Relaxed structures from a DFT study of Au on Al's site in MgAl2O4 (Fd-3m)

They can include metastable forms and reference structures, such as a clean host or a free molecule. Learned potentials proposed many of the starting structures, and made any amorphous part.

A periodic cell (Al23AuMg12O48), relaxed in HSE06:
84
Lattice="-8.0847 -4.0424 4.0424 -4.0424 4.0424 8.0847 -4.0424 8.0847 -4.0424" pbc="T T T"
Al -4.007 6.214 -2.002
O -5.94 6.209 -1.933
O -9.897 4.037 -0.157
Al -8.032 4.047 -0.065
O -4.187 6.191 -0.095
O -6.004 7.974 -0.082
Al -2.045 2.038 -0.015
Al -6.07 6.068 -0.006
O -3.947 1.926 0.098
O -6.135 4.163 0.07
O -7.952 5.946 0.084
Mg -11.186 4.973 0.941
Mg -7.077 1.034 0.998
Mg -7.083 9.116 1.028
O -7.938 4.057 1.799
O -3.943 0.117 1.905
O -2.156 1.931 1.903
O -6.199 5.928 1.922
Al -2.042 0.027 2.029
O -10.158 1.973 1.97
Al -4.048 2.026 2.016
Al -6.055 4.025 2.002
Al -8.131 5.923 1.99
O -8.189 -0.089 2.129
Al -10.061 0.083 2.067
O -5.94 2.122 2.129
O -4.153 3.935 2.126
O -10.066 6.123 2.062
O -8.231 7.872 2.057
O -12.285 4.037 2.231
Mg -5.052 -1.024 3.023
Mg -5.082 7.063 3.029
Mg -9.036 3.126 3.092
O -8.335 5.654 3.793
O -8.225 -1.905 3.902
O -9.998 -0.089 3.939
O -4.15 2.127 3.934
O -5.94 3.909 3.932
O -10.071 7.872 3.897
Al -8.091 0.005 4.037
Al -6.052 2.014 4.046
Al -4.045 4.047 4.033
Al -10.137 5.922 3.996
Au -8.09 8.088 4.037
O -6.183 0.099 4.136
Al -12.192 4.047 4.096
O -7.955 1.915 4.172
O -10.329 4.056 4.19
O -12.044 5.946 4.175
O -6.11 8.306 4.179
O -7.848 10.519 4.28
Mg -11.099 9.116 5.045
Mg -11.13 1.034 5.051
Mg -7.073 5.008 5.055
O -7.991 0.099 5.945
O -3.943 4.185 5.929
O -10.206 5.928 5.929
Al -6.119 -0.072 6.009
O -6.148 1.864 5.979
O -12.057 4.163 5.993
O -7.949 8.306 6.018
Al -8.081 2.014 6.076
Al -10.125 4.025 6.073
Al -12.134 6.068 6.058
O -5.99 6.23 6.138
O -12.21 7.974 6.124
O -9.999 2.122 6.188
O -8.195 3.909 6.188
O -14.061 6.209 6.187
Mg -9.099 7.063 7.046
Mg -9.105 -1.024 7.076
Mg -5.065 3.087 7.062
O -12.223 6.191 7.941
O -8.194 2.127 7.978
O -10.001 3.935 7.975
Al -10.112 2.026 8.08
Al -8.094 4.047 8.083
Al -14.13 6.214 8.12
O -10.222 0.117 8.184
O -12.03 1.926 8.181
O -6.198 4.185 8.184
O -10.225 1.931 9.972
Al -10.099 0.027 10.086
Al -12.142 2.038 10.083

A periodic cell (Al23AuMg12O48, charge -1, net moment 1 μB), relaxed in HSE06 with forces of up to 0.18 eV/Å left:
84
Lattice="-8.0847 -4.0424 4.0424 -4.0424 4.0424 8.0847 -4.0424 8.0847 -4.0424" pbc="T T T"
Al -3.991 6.18 -1.978
O -5.938 6.196 -1.933
O -9.889 4.022 -0.166
Al -8.027 4.047 -0.068
O -4.194 6.213 -0.061
O -6.012 7.971 -0.085
Al -2.036 2.035 -0.012
Al -6.069 6.069 -0.005
O -3.943 1.918 0.102
O -6.126 4.166 0.075
O -7.944 5.925 0.051
Mg -11.194 4.921 0.934
Mg -7.093 1.031 1.003
Mg -7.1 9.101 1.033
O -7.931 4.074 1.796
O -3.946 0.114 1.908
O -2.155 1.924 1.907
O -6.2 5.941 1.923
O -8.287 7.847 1.92
Al -2.038 0.015 2.035
O -10.136 2.005 1.992
Al -4.048 2.026 2.016
Al -6.058 4.038 1.997
Al -8.148 5.957 1.968
O -10.087 6.087 2.039
Al -10.063 0.092 2.066
O -5.942 2.128 2.126
O -4.15 3.938 2.124
O -8.172 -0.101 2.154
O -12.293 4.022 2.238
Mg -5.057 -1.021 3.04
Mg -5.087 7.078 3.047
Mg -9.031 3.17 3.097
O -8.35 5.669 3.778
O -10.207 7.847 3.841
O -8.22 -1.928 3.908
O -4.154 2.134 3.93
O -5.942 3.921 3.928
O -9.974 -0.101 3.956
Al -8.091 0.005 4.037
Al -6.061 2.017 4.044
Al -4.044 4.047 4.032
Al -10.16 5.958 3.98
Au -8.091 8.09 4.037
O -6.208 0.11 4.119
Al -12.196 4.047 4.101
O -7.961 1.938 4.167
O -10.332 4.075 4.197
O -12.077 5.924 4.183
O -5.972 8.335 4.233
O -7.833 10.512 4.296
Mg -11.124 1.031 5.034
Mg -7.083 5.032 5.045
Mg -11.094 9.101 5.027
O -8.01 0.11 5.919
O -3.94 4.173 5.93
O -10.205 5.941 5.927
Al -6.12 -0.084 6.009
O -6.159 1.878 5.969
O -12.053 4.166 6.002
Al -8.084 2.017 6.067
Al -10.13 4.037 6.07
Al -12.132 6.069 6.058
O -5.98 6.215 6.147
O -12.213 7.972 6.115
O -10.002 2.128 6.186
O -8.199 3.921 6.186
O -14.06 6.195 6.19
O -7.895 8.333 6.152
Mg -9.08 7.078 7.041
Mg -9.088 -1.021 7.071
Mg -5.056 3.063 7.072
O -12.189 6.213 7.933
O -8.197 2.134 7.974
O -10.004 3.938 7.977
Al -10.111 2.026 8.079
Al -8.096 4.047 8.084
Al -14.107 6.182 8.136
O -10.22 0.114 8.182
O -12.025 1.918 8.185
O -6.198 4.174 8.188
O -10.221 1.924 9.973
Al -10.093 0.014 10.09
Al -12.14 2.034 10.092

A periodic cell (Al23AuMg12O48, charge -2), relaxed in HSE06:
84
Lattice="-8.0847 -4.0424 4.0424 -4.0424 4.0424 8.0847 -4.0424 8.0847 -4.0424" pbc="T T T"
Al -6.065 8.086 -1.983
Al -3.965 6.132 -1.914
O -5.937 6.196 -1.889
O -3.809 4.29 -1.777
O -9.868 3.995 -0.159
O -6.004 7.974 -0.07
Al -2.017 2.017 -0.01
Al -8.015 4.047 -0.047
O -7.924 5.892 0.038
Al -6.064 6.07 0.016
O -4.177 6.233 -0.014
O -3.93 1.895 0.113
O -6.114 4.153 0.104
Mg -11.182 4.881 0.933
Mg -7.088 1.003 1.014
Mg -7.111 9.089 1.053
O -8.346 7.819 1.742
O -7.927 4.113 1.844
O -3.937 0.104 1.919
O -2.134 1.91 1.919
O -6.183 5.951 1.924
Al -10.106 0.044 2.012
O -10.122 1.991 1.996
Al -4.036 2.017 2.021
Al -6.052 4.05 2.006
O -10.085 6.039 2.023
Al -8.134 6.026 1.995
O -8.177 -0.134 2.139
O -5.94 2.131 2.12
O -4.137 3.929 2.125
O -12.274 3.993 2.254
Mg -5.038 -1.027 3.076
Mg -9.047 3.148 3.069
Mg -5.103 7.094 3.075
O -8.319 5.909 3.817
O -10.459 7.764 3.751
O -8.203 -1.966 3.902
O -4.155 2.136 3.927
O -5.943 3.936 3.923
O -9.951 -0.14 3.957
Al -8.109 0.001 4.002
Al -6.076 2.021 4.026
Al -4.032 4.039 4.031
Al -10.141 5.975 3.975
Au -8.566 8.639 4.001
O -6.25 0.114 4.061
O -7.979 1.949 4.132
Al -12.187 4.045 4.122
O -10.286 4.098 4.196
O -12.094 5.881 4.201
O -5.97 8.321 4.236
O -7.762 10.556 4.318
Mg -11.108 0.997 5.013
Mg -7.107 5.079 5.014
Mg -11.085 9.101 5.03
Al -6.134 -0.117 5.949
O -8.037 0.112 5.858
O -6.195 1.903 5.912
O -3.92 4.148 5.931
O -10.202 5.945 5.938
Al -8.086 2.015 6.036
O -12.023 4.154 6.023
Al -10.117 4.041 6.074
Al -12.114 6.063 6.065
O -12.197 7.961 6.121
Al -14.113 8.081 6.057
O -9.997 2.124 6.176
O -8.194 3.931 6.175
O -14.038 6.181 6.193
O -5.964 6.168 6.155
Mg -9.062 7.077 7.047
Mg -9.035 -1.021 7.075
Mg -5.066 3.044 7.055
O -8.188 2.132 7.961
O -9.989 3.927 7.983
O -12.156 6.213 7.953
Al -10.1 2.014 8.078
Al -8.081 4.036 8.087
Al -14.058 6.11 8.141
O -10.198 0.103 8.181
O -12.011 1.902 8.184
O -6.182 4.148 8.204
O -10.2 1.91 9.978
Al -12.13 2.015 10.094

A periodic cell (Al23AuMg12O48, charge -3, net moment 1 μB), relaxed in HSE06:
84
Lattice="-8.0847 -4.0424 4.0424 -4.0424 4.0424 8.0847 -4.0424 8.0847 -4.0424" pbc="T T T"
Al -3.995 6.151 -1.957
Al -6.073 8.106 -1.95
O -5.944 6.215 -1.874
O -3.817 4.296 -1.79
O -9.799 4.049 -0.193
Al -7.983 4.048 -0.074
Al -2.015 2.013 -0.006
O -7.902 5.879 0.026
Al -6.063 6.074 0.025
O -4.187 6.226 -0.006
O -6.038 7.968 -0.022
O -3.931 1.901 0.118
O -6.093 4.151 0.107
Mg -11.224 4.778 0.901
Mg -7.098 1.006 1.015
Mg -7.143 9.097 1.106
O -8.387 7.765 1.667
O -7.918 4.097 1.83
O -3.942 0.115 1.933
O -2.134 1.932 1.933
O -6.19 5.944 1.938
Al -10.112 0.055 2.012
O -10.123 1.989 2.004
Al -4.031 2.025 2.03
Al -6.049 4.051 2.007
O -10.111 5.986 2
Al -8.167 5.991 1.973
O -8.177 -0.14 2.137
O -5.937 2.134 2.117
O -4.133 3.934 2.132
O -12.316 4.037 2.329
Mg -5.034 -1.03 3.104
Mg -9.065 3.174 3.061
Mg -5.106 7.082 3.086
O -10.628 7.706 3.696
O -8.346 5.87 3.8
O -8.21 -1.973 3.901
O -9.962 -0.141 3.942
O -4.16 2.137 3.935
O -5.943 3.942 3.918
Au -8.438 8.617 3.907
Al -8.118 0.003 3.987
Al -6.089 2.025 4.023
Al -4.026 4.034 4.042
Al -10.177 5.973 3.959
O -6.27 0.122 4.052
O -7.995 1.968 4.107
Al -12.211 4.031 4.157
O -10.305 4.09 4.211
O -12.14 5.841 4.249
O -5.922 8.341 4.246
O -7.707 10.848 4.4
Mg -11.105 0.997 5.009
Mg -7.116 5.073 5.009
Mg -11.001 9.094 4.974
O -8.076 0.137 5.814
O -6.226 1.924 5.885
O -3.92 4.147 5.929
O -10.201 5.942 5.94
Al -6.158 -0.12 5.966
Al -8.095 2.024 6.022
Al -10.122 4.047 6.08
O -12.021 4.14 6.057
Al -12.114 6.064 6.077
O -5.974 6.17 6.145
O -12.156 7.966 6.096
Al -14.085 8.098 6.052
O -10.003 2.131 6.179
O -8.205 3.939 6.177
O -14.036 6.2 6.209
Mg -9.058 7.078 7.034
Mg -8.96 -1.008 7.102
Mg -5.046 2.982 7.095
O -8.187 2.138 7.96
O -9.986 3.932 7.991
O -12.149 6.223 7.951
Al -10.091 2.017 8.082
Al -8.076 4.035 8.095
Al -14.087 6.151 8.145
O -10.188 0.106 8.18
O -12.006 1.898 8.188
O -6.191 4.156 8.21
O -10.198 1.923 9.975
Al -12.134 2.005 10.099

A periodic cell (Al23AuMg12O48, charge -4), relaxed in HSE06:
84
Lattice="-8.0847 -4.0424 4.0424 -4.0424 4.0424 8.0847 -4.0424 8.0847 -4.0424" pbc="T T T"
O -5.948 6.188 -1.929
Al -3.954 6.159 -1.925
O -3.688 4.466 -1.342
O -9.908 4.001 -0.183
Al -8.001 4.087 -0.135
O -6.09 8.012 -0.113
Al -1.983 1.987 0.029
O -6.096 4.191 0.005
O -7.963 5.93 0.006
Al -6.092 6.082 -0.006
O -4.291 6.335 0.04
O -3.942 1.891 0.09
Mg -7.324 0.973 0.941
Mg -11.13 4.877 1.009
Mg -7.15 9.108 1.063
O -7.907 4.045 1.685
O -8.309 7.836 1.84
O -3.985 0.099 1.892
O -2.177 1.893 1.923
Al -6.078 4.017 1.93
O -6.221 5.922 1.894
Al -2.066 -0.011 2.038
Al -4.091 2.011 1.988
O -10.111 2.142 2.037
Al -8.145 5.981 1.987
O -10.103 6.11 2.038
Al -10.099 8.036 2.041
Al -10.053 0.052 2.081
O -5.987 2.097 2.09
O -4.169 3.919 2.08
O -12.324 4.003 2.228
O -8.066 -0.198 2.303
Mg -5.1 -1 3.052
Mg -8.994 3.323 3.146
Mg -5.227 7.106 3.15
O -8.5 5.247 3.645
O -10.268 7.835 3.84
O -4.18 2.14 3.907
O -5.959 3.93 3.905
O -8.15 -2.024 4
Al -6.092 2.033 4.033
Al -4.077 4.049 4.008
Al -10.155 5.977 3.986
O -9.85 -0.187 4.063
Al -8.041 -0.037 4.104
Al -12.272 4.081 4.136
O -6.198 0.142 4.156
O -7.97 1.962 4.174
O -10.456 4.041 4.233
O -12.128 5.93 4.173
Au -7.742 7.578 4.324
O -7.824 10.315 4.312
Mg -11.196 0.978 4.831
Mg -7.123 5.158 5.008
Mg -11.075 9.107 4.983
O -7.987 0.14 5.949
O -3.922 4.117 5.936
O -10.232 5.925 5.907
O -6.163 1.922 5.98
O -12.134 4.19 6.04
Al -12.141 6.085 6.044
O -12.253 8.015 6.042
Al -8.107 2.035 6.05
Al -10.208 4.017 6.061
O -10.05 2.097 6.155
O -8.233 3.933 6.18
O -14.064 6.186 6.194
O -5.871 6.089 6.273
Mg -9.007 7.096 6.931
Mg -9.093 -1.003 7.042
Mg -5.016 3.013 7.125
O -12.075 6.349 7.837
O -8.235 2.139 7.96
O -10.06 3.921 7.97
Al -10.155 2.013 8.052
Al -8.134 4.048 8.064
O -10.25 0.099 8.155
O -12.051 1.891 8.201
O -6.207 4.117 8.218
Al -14.059 6.161 8.189
O -13.415 4.493 8.476
O -10.217 1.891 9.967
Al -10.1 -0.011 10.074
Al -12.112 1.986 10.161

A periodic cell (Al23AuMg12O48, net moment 2 μB), relaxed in HSE06 with forces of up to 0.27 eV/Å left:
84
Lattice="-8.0847 -4.0424 4.0424 -4.0424 4.0424 8.0847 -4.0424 8.0847 -4.0424" pbc="T T T"
Al -4.008 6.128 -1.961
O -5.936 6.175 -1.925
O -9.96 3.965 -0.129
O -4.171 6.208 -0.069
O -5.981 7.97 -0.111
Al -2.028 2.029 -0.004
Al -8.059 4.047 -0.037
Al -6.07 6.068 -0.006
O -3.936 1.912 0.107
O -6.157 4.167 0.101
O -7.968 5.93 0.06
Mg -7.082 1.017 1.009
Mg -11.155 5.012 0.972
Mg -7.075 9.115 0.991
O -3.94 0.11 1.906
O -2.144 1.914 1.907
O -7.967 4.129 1.863
O -6.203 5.962 1.913
O -8.278 7.9 1.922
Al -2.032 0.006 2.021
O -10.177 1.966 1.951
Al -4.048 2.026 2.016
Al -6.065 4.047 2.011
Al -8.131 6.009 1.954
Al -10.056 0.051 2.071
O -5.952 2.138 2.124
O -4.157 3.942 2.126
O -10.047 6.129 2.081
O -8.173 -0.104 2.154
O -12.257 3.965 2.168
Mg -5.063 -1.007 3.029
Mg -5.046 7.065 3.021
Mg -9.068 3.084 3.06
O -8.28 5.965 3.848
O -10.206 7.9 3.85
O -8.211 -1.922 3.916
O -4.16 2.141 3.924
O -5.954 3.934 3.928
O -9.974 -0.103 3.955
Al -8.09 0.005 4.037
Al -6.069 2.023 4.035
Al -4.045 4.047 4.033
Al -10.174 6.009 3.997
Au -8.092 8.082 4.036
O -6.207 0.114 4.12
Al -12.165 4.047 4.069
O -7.97 1.931 4.158
O -10.264 4.13 4.161
O -12.068 5.93 4.159
O -5.977 8.28 4.224
O -7.9 10.214 4.228
Mg -11.118 1.017 5.045
Mg -7.069 5.042 5.059
Mg -11.137 9.114 5.053
O -8.008 0.114 5.921
O -3.939 4.161 5.944
O -10.215 5.962 5.925
Al -6.125 -0.041 6.003
O -6.172 1.892 5.956
O -12.027 4.167 5.97
Al -8.092 2.023 6.059
Al -10.116 4.047 6.062
Al -12.133 6.068 6.058
O -12.239 7.97 6.147
O -10.003 2.138 6.175
O -8.2 3.934 6.173
O -14.052 6.175 6.192
O -5.966 6.202 6.161
O -7.903 8.28 6.151
Mg -9.099 -1.007 7.065
Mg -5.07 3.053 7.058
Mg -9.106 7.065 7.082
O -8.203 2.141 7.967
O -10.002 3.942 7.971
O -12.197 6.208 7.957
Al -10.112 2.026 8.08
Al -8.094 4.047 8.083
Al -14.089 6.128 8.12
O -10.222 0.11 8.188
O -12.02 1.912 8.191
O -6.184 4.161 8.189
O -10.22 1.914 9.984
Al -10.107 0.006 10.096
Al -12.131 2.029 10.099

A periodic cell (Al23AuMg12O48, charge +2), relaxed in DD-RSH-CAM with forces of up to 0.41 eV/Å left:
84
Lattice="-8.0847 -4.0424 4.0424 -4.0424 4.0424 8.0847 -4.0424 8.0847 -4.0424" pbc="T T T"
Al -4.025 6.135 -1.948
O -5.917 6.17 -1.912
O -9.986 3.938 -0.105
O -4.149 6.176 -0.095
O -5.947 7.961 -0.116
Al -2.023 2.019 0.009
Al -8.067 4.041 -0.017
Al -6.062 6.063 0
O -3.922 1.907 0.114
O -6.177 4.164 0.117
O -7.975 5.949 0.095
Mg -7.047 1.004 1.016
Mg -11.129 5.067 0.996
Mg -7.03 9.14 0.964
O -3.92 0.108 1.902
O -10.221 1.903 1.905
O -2.138 1.904 1.908
O -7.978 4.145 1.902
Al -8.1 5.99 1.948
O -6.208 5.955 1.912
Al -2.026 0.009 2.014
Al -4.041 2.02 2.021
Al -6.055 4.031 2.028
O -8.189 -0.103 2.134
Al -10.035 0.012 2.091
O -5.945 2.135 2.135
O -12.231 3.938 2.14
O -4.161 3.933 2.14
O -9.988 6.18 2.137
O -8.209 7.955 2.095
Mg -5.057 -1.007 3.005
Mg -9.08 3.016 3.046
Mg -5.005 7.028 2.989
O -8.206 -1.898 3.92
O -9.991 -0.103 3.937
O -4.16 2.133 3.928
O -5.952 3.924 3.933
O -8.212 6.137 3.913
O -10.032 7.955 3.916
Al -8.083 -0.001 4.043
Al -6.059 2.021 4.034
Al -4.04 4.041 4.041
Al -10.177 5.991 4.026
Au -8.09 8.086 4.044
O -6.174 0.1 4.148
Al -12.142 4.041 4.059
O -10.223 4.145 4.148
O -7.962 1.895 4.164
O -12.031 5.949 4.151
O -6.137 8.212 4.168
O -7.953 10.031 4.172
Mg -11.109 1.004 5.079
Mg -7.03 5.015 5.096
Mg -11.161 9.14 5.095
O -12.009 4.164 5.948
O -10.214 5.955 5.918
Al -6.133 -0.014 5.993
O -7.978 0.1 5.951
O -6.17 1.874 5.956
O -3.931 4.159 5.953
O -7.955 8.211 5.991
Al -8.092 2.02 6.066
Al -10.097 4.032 6.071
Al -12.126 6.063 6.064
O -9.991 2.136 6.181
O -8.193 3.924 6.174
O -14.038 6.17 6.209
O -5.955 6.209 6.171
O -12.242 7.961 6.178
Mg -5.094 3.067 7.032
Mg -9.12 -1.007 7.069
Mg -9.137 7.027 7.121
O -8.197 2.133 7.966
O -9.986 3.932 7.965
O -12.22 6.176 7.977
Al -10.104 2.02 8.085
Al -8.084 4.041 8.086
Al -14.073 6.135 8.101
O -10.224 0.108 8.205
O -12.012 1.907 8.203
O -6.172 4.159 8.195
O -10.218 1.904 9.988
Al -10.111 0.009 10.099
Al -12.117 2.02 10.103

A periodic cell (Al23AuMg12O48, charge +1, net moment 1 μB), relaxed in DD-RSH-CAM:
84
Lattice="-8.0847 -4.0424 4.0424 -4.0424 4.0424 8.0847 -4.0424 8.0847 -4.0424" pbc="T T T"
Al -4.023 6.166 -1.981
O -5.934 6.193 -1.921
O -9.958 3.979 -0.127
O -4.169 6.19 -0.102
O -5.97 7.97 -0.108
Al -2.036 2.032 -0.005
Al -8.063 4.047 -0.033
Al -6.069 6.069 -0.005
O -3.936 1.917 0.106
O -6.169 4.167 0.097
O -7.969 5.947 0.092
Mg -7.067 1.02 1.004
Mg -11.151 5.049 0.977
Mg -7.059 9.128 0.989
O -3.933 0.117 1.9
O -10.199 1.93 1.929
O -2.15 1.917 1.901
O -7.969 4.116 1.863
O -6.205 5.944 1.91
Al -2.036 0.019 2.018
Al -4.048 2.026 2.016
Al -6.061 4.033 2.014
Al -8.116 5.971 1.97
O -8.195 -0.096 2.132
Al -10.055 0.043 2.073
O -5.947 2.135 2.131
O -4.163 3.935 2.132
O -10.025 6.164 2.103
O -8.225 7.922 2.072
O -12.255 3.979 2.169
Mg -5.058 -1.01 3.013
Mg -5.043 7.051 3.005
Mg -9.073 3.046 3.055
O -8.22 -1.896 3.908
O -9.996 -0.096 3.932
O -4.161 2.136 3.925
O -5.948 3.918 3.927
O -8.274 5.923 3.854
O -10.055 7.922 3.903
Al -8.091 0.005 4.037
Al -6.06 2.02 4.037
Al -4.045 4.047 4.034
Al -10.158 5.971 4.011
Au -8.091 8.09 4.036
O -6.185 0.105 4.142
Al -12.161 4.047 4.065
O -7.962 1.906 4.166
O -10.265 4.116 4.159
O -12.036 5.947 4.158
O -6.126 8.257 4.172
O -7.907 10.256 4.221
Mg -11.123 1.02 5.061
Mg -7.056 5.012 5.072
Mg -11.139 9.128 5.069
O -7.986 0.105 5.942
O -3.938 4.177 5.937
O -10.217 5.944 5.923
Al -6.126 -0.033 6.002
O -6.167 1.876 5.961
O -12.031 4.167 5.959
O -7.956 8.257 6.002
Al -8.091 2.02 6.067
Al -10.114 4.033 6.067
Al -12.133 6.069 6.058
O -9.997 2.135 6.181
O -8.201 3.918 6.179
O -14.048 6.193 6.194
O -5.972 6.219 6.156
O -12.235 7.97 6.158
Mg -5.083 3.082 7.045
Mg -9.115 -1.01 7.07
Mg -9.122 7.051 7.085
O -8.202 2.136 7.967
O -9.996 3.935 7.964
O -12.23 6.19 7.958
Al -10.112 2.026 8.079
Al -8.094 4.047 8.083
Al -14.108 6.166 8.105
O -10.228 0.117 8.195
O -12.021 1.917 8.192
O -6.191 4.177 8.189
O -10.226 1.917 9.978
Al -10.11 0.019 10.092
Al -12.133 2.032 10.092

A periodic cell (Al23AuMg12O48), relaxed in DD-RSH-CAM:
84
Lattice="-8.0847 -4.0424 4.0424 -4.0424 4.0424 8.0847 -4.0424 8.0847 -4.0424" pbc="T T T"
Al -4.01 6.215 -2.006
O -5.94 6.213 -1.929
O -9.898 4.03 -0.159
Al -8.037 4.047 -0.06
O -4.189 6.195 -0.102
O -5.997 7.971 -0.087
Al -2.045 2.038 -0.015
Al -6.069 6.068 -0.006
O -3.943 1.923 0.102
O -6.142 4.167 0.075
O -7.95 5.942 0.091
Mg -11.183 4.98 0.945
Mg -7.078 1.034 0.997
Mg -7.08 9.114 1.023
O -7.936 4.064 1.8
O -3.939 0.121 1.901
O -2.159 1.927 1.9
O -6.199 5.923 1.919
Al -2.041 0.027 2.028
O -10.163 1.965 1.964
Al -4.048 2.026 2.016
Al -6.056 4.025 2.003
Al -8.128 5.922 1.995
O -8.195 -0.093 2.132
Al -10.064 0.08 2.064
O -5.937 2.125 2.131
O -4.157 3.931 2.13
O -10.06 6.131 2.068
O -8.23 7.871 2.069
O -12.287 4.03 2.23
Mg -5.051 -1.023 3.024
Mg -5.076 7.065 3.027
Mg -9.04 3.119 3.088
O -8.336 5.66 3.791
O -8.23 -1.901 3.898
O -9.995 -0.093 3.932
O -4.153 2.13 3.93
O -5.936 3.904 3.928
O -10.058 7.871 3.898
Al -8.091 0.005 4.037
Al -6.051 2.014 4.047
Al -4.045 4.047 4.034
Al -10.133 5.922 3.999
Au -8.091 8.089 4.036
O -6.186 0.103 4.142
Al -12.187 4.047 4.091
O -7.951 1.912 4.177
O -10.328 4.064 4.192
O -12.037 5.942 4.178
O -6.123 8.307 4.178
O -7.846 10.515 4.282
Mg -11.13 1.034 5.05
Mg -11.105 9.114 5.048
Mg -7.077 4.999 5.05
O -7.986 0.103 5.942
O -3.939 4.191 5.925
O -10.209 5.923 5.929
Al -6.116 -0.069 6.011
O -6.151 1.864 5.977
O -12.053 4.167 5.986
O -7.95 8.307 6.005
Al -8.081 2.014 6.077
Al -10.125 4.025 6.072
Al -12.134 6.068 6.058
O -5.987 6.229 6.14
O -12.214 7.971 6.131
O -9.997 2.125 6.191
O -8.199 3.904 6.192
O -14.057 6.213 6.188
Mg -9.104 -1.023 7.077
Mg -5.061 3.095 7.067
Mg -9.101 7.065 7.051
O -12.23 6.195 7.938
O -8.198 2.13 7.975
O -9.998 3.931 7.97
Al -10.112 2.026 8.08
Al -8.094 4.047 8.083
Al -14.134 6.215 8.118
O -10.226 0.121 8.189
O -12.026 1.923 8.185
O -6.202 4.191 8.188
O -10.228 1.927 9.969
Al -10.1 0.027 10.087
Al -12.143 2.038 10.083

A periodic cell (Al23AuMg12O48, charge -1, net moment 1 μB), relaxed in DD-RSH-CAM:
84
Lattice="-8.0847 -4.0424 4.0424 -4.0424 4.0424 8.0847 -4.0424 8.0847 -4.0424" pbc="T T T"
Al -3.995 6.177 -1.983
O -5.94 6.199 -1.93
O -9.893 4.012 -0.165
Al -8.031 4.047 -0.065
O -4.195 6.218 -0.069
O -6.006 7.967 -0.092
Al -2.036 2.034 -0.013
Al -6.069 6.069 -0.005
O -3.939 1.915 0.107
O -6.133 4.17 0.082
O -7.944 5.919 0.059
Mg -11.189 4.932 0.938
Mg -7.093 1.031 1.002
Mg -7.101 9.096 1.024
O -7.931 4.083 1.797
O -3.942 0.118 1.904
O -2.158 1.92 1.904
O -6.199 5.938 1.919
O -8.291 7.843 1.92
Al -2.037 0.013 2.033
O -10.141 2.001 1.987
Al -4.048 2.026 2.016
Al -6.059 4.04 1.999
Al -8.144 5.96 1.973
O -10.083 6.093 2.045
Al -10.064 0.091 2.063
O -5.939 2.132 2.128
O -4.154 3.934 2.128
O -8.177 -0.104 2.159
O -12.293 4.012 2.235
Mg -5.056 -1.021 3.04
Mg -5.078 7.084 3.047
Mg -9.035 3.161 3.093
O -8.35 5.679 3.777
O -10.208 7.843 3.837
O -8.225 -1.927 3.903
O -4.158 2.137 3.925
O -5.938 3.916 3.925
O -9.969 -0.104 3.951
Al -8.091 0.005 4.037
Al -6.061 2.018 4.045
Al -4.045 4.047 4.034
Al -10.155 5.96 3.984
Au -8.091 8.09 4.037
O -6.213 0.114 4.123
Al -12.192 4.047 4.096
O -7.956 1.937 4.171
O -10.331 4.082 4.197
O -12.069 5.919 4.184
O -5.974 8.337 4.237
O -7.831 10.502 4.297
Mg -11.125 1.031 5.035
Mg -7.088 5.022 5.04
Mg -11.104 9.096 5.027
O -8.005 0.113 5.915
O -3.936 4.179 5.927
O -10.209 5.938 5.929
Al -6.118 -0.082 6.01
O -6.162 1.881 5.966
O -12.046 4.17 5.995
Al -8.083 2.018 6.067
Al -10.129 4.039 6.069
Al -12.133 6.068 6.058
O -12.22 7.967 6.121
O -10 2.132 6.189
O -8.203 3.916 6.189
O -14.057 6.199 6.188
O -5.977 6.213 6.15
O -7.891 8.336 6.154
Mg -9.088 -1.021 7.072
Mg -5.051 3.073 7.076
Mg -9.08 7.084 7.05
O -12.197 6.218 7.933
O -8.203 2.137 7.97
O -10 3.934 7.973
Al -10.112 2.026 8.08
Al -8.094 4.047 8.083
Al -14.111 6.177 8.133
O -10.223 0.118 8.186
O -12.021 1.915 8.188
O -6.2 4.179 8.192
O -10.224 1.92 9.97
Al -10.095 0.013 10.09
Al -12.141 2.034 10.091
